Simulation summary

Crystal & Symmetry & System & Theory & Remark & Result & expt. \\
\hline
tetragonal ZrCuGeAs & No. 129 & (100) face, slab thickness = 7.4 Å & r2SCAN+SOC & - & density of states within about 0.2 eV of the Fermi level 0.491 states/eV per atom & - \\
hexagonal TiNbGaC & No. 186 & neutral antisite Ti on the Nb sublattice, 32-atom cell, μi = μi(pure element) & GGA-PBEsol & - & formation energy -0.36 eV & - \\
Ti2CrRh & P4/mmm & neutral Cr vacancy, 32-atom cell, from the pure elements & SevenNet-l3i5 (machine-learned potential) & - & formation energy 1.37 eV & - \\
LT-TiPtGe & - & - & GGA-PBEsol & - & volume 17.3 Å³ per atom & - \\
tetragonal lanthanum vanadate & - & - & DD-RSH-CAM & - & calculated widest gap near the Fermi level 6.264 eV; calculated gap between filled and empty levels 6.264 eV & LaVO4 (monoclinic monazite, P21/c): band gap = 3.5 eV (powder) \\
Ga2Al3SbP4 & Cm & - & HSE & - & calculated band gap 1.41 eV & - \\
tetragonal Ti4CoCu3 & No. 99 & substitutional Mo on the Ti site (site 1 of 3), site fraction 1/16 & vdW-DF-cx & doubtful: it includes the strain energy of another functional's geometry & substitution energy 0.24 eV & - \\
tetragonal Co2PtNi & No. 139 & (100) face, slab thickness = 5.4 Å & HSE & - & calculated band gap 0.00 eV & - \\